* AuAlO2 (Pna21, #33): vdW-DF-C09 (remark: doubtful: it includes the strain energy of another functional's geometry) heat of formation -1.73 eV atom⁻¹
* Ti2Pt2In (P4/mbm): OFR2 (remark: doubtful) n at 589 nm 3.404
* C4H20Cl6Ir2O6 (P-1, #2), under biaxial strain of +0.8% in the (001) plane: r2SCAN+D3(BJ)-ATM atomic volume 11.1 Å^3/atom
* VTiMoS6 (P3m1), on the lattice of WTiMoS6: HSEsol net magnetic moment μ 0.11 μ_B/atom
* Mo2GaC MAX phase (P63/mmc): optB88-vdW density of states within about 0.2 eV of the Fermi energy 0.584 states/eV per atom
* Rb2InAuH6 (I4/mmm, #139): PET-MAD-S 1.6 (machine-learned potential) elastic stiffness constant C44 27.70 GPa, VRH Poisson's ratio 0.180, aggregate compressional wave velocity V_P 3.459 km s⁻¹, transverse acoustic velocity v_T in polycrystalline form 2.160 km s⁻¹, Debye characteristic temperature from elastic data 288.0 K
* C7H7BrN2S (P-1): rVV10 atomic volume 11.6 Å^3/atom; vs measured: volume 11.90 Å³/atom (100 K, diffraction)
* BiS (C2/m, #12): LDA density of states within about 0.2 eV of the Fermi energy 0.234 states/eV per atom, average v_F 4.666 10⁵ m/s
* Cd5MnPt6 (Immm): PBEsol heat of formation -0.31 eV atom⁻¹
* NbSnPtS6 (P3m1, #156): HSE06 (remark: doubtful: it includes the strain energy of another functional's geometry) heat of formation -0.61 eV atom⁻¹
* TaW2N3 (R32, #155), in the TaV2N3 lattice: HSE06 density of states within about 0.2 eV of the Fermi energy 0.325 states/eV per atom, Voigt–Reuss–Hill shear modulus 295.7 GPa, Young's modulus E in the Hill approximation 767.8 GPa, elastic stiffness constant C11 977.5 GPa, elastic stiffness constant C12 364.9 GPa, elastic stiffness constant C13 473.9 GPa
* SrPd2SnP (I4mm, #107), in the SrPd2GeP lattice: TPSS density of states within about 0.2 eV of the Fermi energy 0.386 states/eV per atom